With PBEsol, we obtain for Ga7NP3Sb3 (R3m) a heat of formation of -0.08 eV atom⁻¹.

Calculations on CuBi3O6 (P2/m) with DSH yield a calculated direct band gap of 2.309 eV.

With r2SCAN, we obtain for CsAuCdTe2 (Cmme) a calculated band gap of 2.17 eV.

With N12, we obtain for MgHg4STe4 (Imm2) (-1% uniaxial strain along [001]) a strain energy per atom of 0.243 meV per atom and a σ (uniaxial, tension positive) of -0.211 GPa.

Experimentally, Ni2B (I4/mcm) has a volume of 8.82 Å³/atom (diffraction). With PBEsol, we obtain for dinickel boride (Ni2B) (C2/m) a cell volume per atom of 8.7 Å³/atom.

With HSE06, we obtain for ZnHfN2 (I-42d) a calculated band gap of 3.24 eV.

With r2SCAN+D3(BJ)-ATM, we obtain for PdAu (R-3m) a (ρλ)_ab of 8.206 10⁻¹⁶ Ω m² and a ρ0 × λ (∥ c) of 13.86 10⁻¹⁶ Ω m².

Calculations on MgSr2Zn (Fm-3m) with PBEsol yield a cell volume per atom of 31.4 Å³/atom.

Calculations on VPd7 (I4/mmm) (+1% uniaxial strain along [110]) with PBEsol yield a calculated band gap of 0.00 eV.

Calculations on ZnTa2O6 (C2) with r2SCAN yield a heat of formation of -2.74 eV atom⁻¹.

With PET-OMat-S (machine-learned potential), we obtain for Y2ZrP3 (I4/mmm) a lowest zone-center optical phonon frequency (negative if imaginary) of 101.0 1/cm.

With LAK, we obtain for Sb3Al2PAs4 (R3m) a density of states within about 0.2 eV of the Fermi energy of 0.325 states/eV per atom.